compound, space group, lab value, method, volume per atom [A^3/atom]
TlHf3, R3m, -, DFT-r2SCAN, 22.7
MnBa2IF5, C2/m, -, DFT-HSE06, 20.3
NaC4Bi2, P21/m, -, r2SCAN+rVV10, 18.9
InIr2La2, Cmmm, -, DFT-r2SCAN, 24.9
Rb2MoO6Se, Pnma, volume 17.39 Å³/atom (diffraction), r2SCAN+U, 17.5
Zr2CaNaF11, C2/m, -, DFT-r2SCAN, 15.6
In4Mn6MgGe2, Amm2, -, DFT-r2SCAN, 17.8
Os2EuSi2, I4/mmm, -, DFT-r2SCAN, 17.4
Li2B2O5, Cmcm, -, DFT-PBE, 10.2
CuInO5As, C2/c, -, DFT-r2SCAN, 12.7
Cs13Fe4O17, I4, -, r2SCAN+U, 23.3
Hg3Pb7S10, C2/m, -, r2SCAN+rVV10, 25.8